DFT results

When Hf4NbWAl6 intermetallic (C2/m, No. 12) is calculated with HSE06, the elastic Debye temperature θ_D is 353.3 K. When Mg5SeTe4 (I-4m2, No. 119) (-3% biaxial strain in the (001) plane) is calculated with SCAN, the average volume per atom is 31.2 Å³/atom. We ran PBEsol on Ag3PS4 (Pmn21, No. 31) and found that its average volume per atom is 20.6 Å³/atom. Experiment gives Ag3PS4 (Pmn21) a volume of 21.32 Å³/atom (diffraction). When D022 NbAl3 (I4/mmm, No. 139) (-2.4% biaxial strain in the (110) plane) is calculated with r2SCAN+D3(BJ), the average volume per atom is 14.9 Å³/atom. We ran WC on KNa2SbS2Se2 (Fmm2, No. 42) and found that its calculated VBM–CBM gap is 1.67 eV. We ran PBE0 on In5AlP4Sb2 (P3m1, No. 156) (+1.5% uniaxial strain along [1-100], other dimensions held) (remark: doubtful) and found that its calculated direct gap E_g,dir is 0.426 eV. We ran PET-OMAD-S+D3(BJ) (machine-learned potential) on aluminum zinc gallium selenide (AlZn3GaSe6) (R3m, No. 160) and found that its elastic modulus C44 is 19.05 GPa and its ν_VRH is 0.331. When greenockite (CdS) (+2% uniaxial strain along [0001]) is calculated with PBEsol, the lowest zone-centre optic mode frequency (negative when imaginary) is 43.01 cm^-1, the directionally averaged lattice thermal conductivity κ_L at room temperature is 14.96 W/(m·K), the lattice thermal conductivity κ_⊥ (normal to c) at room temperature is 14.23 W/(m·K), the phonon thermal conductivity along the c-axis at room temperature is 16.41 W/(m·K) and the mean κ_lat of the monoisotopic crystal at room temperature is 15.72 W/(m·K). Experimentally, unstrained CdS (P63mc) has a thermal conductivity of 15.9 W/(m K) (287 K). Experimentally, unstrained CdS (greenockite, P63mc) has a thermal conductivity of 14 W/(m K) (in the basal plane). Experimentally, unstrained CdS (wurtzite, P63mc) has a thermal conductivity of 0.2 W/(cm K), or 20 W/(m K) (along c). We ran r2SCAN on Re2FeAl intermetallic (Pmmm, No. 47) and found that its net spin moment is 0.60 μ_B/atom. When ScInW2N6 (Pm) (-1% biaxial strain in the (100) plane) is calculated with HSEsol (remark: without LO-TO splitting), the highest optical phonon frequency at Γ is 1021 cm^-1. When Co2Ir2Ni (Cm) is calculated with HSE06, the DOS within ~0.4 eV of E_F is 0.411 states/eV per atom, the DOS spin polarization near E_F is -11.04 %, the largest single-site spin moment (m_max) is 2.317 μB and the mixing enthalpy with respect to I4/m Ir4Ni and I4/m Co4Ni is -54.71 meV per atom. When MgSbSe2I (C2/m, No. 12) is calculated with r2SCAN+SOC, the average volume per atom is 28.5 Å³/atom. When ZrNi2Zn3 intermetallic (P6/mmm, No. 191) is calculated with HSE06, the lowest zone-centre optic mode frequency (negative when imaginary) is 34.25 cm^-1. We ran HSEsol on potassium beryllium antimonide (KBeSb) (P-6m2, No. 187) and found that its calculated direct gap E_g,dir is 1.728 eV. We ran rev-vdW-DF2 on CaCu intermetallic (R-3m, No. 166) and found that its formation enthalpy is -0.13 eV/atom. We ran r2SCAN on gamma TiAl and found that its ab-plane ρ × λ is 8.517 10⁻¹⁶ Ω m² and its ρλ product along [001] is 10.74 10⁻¹⁶ Ω m².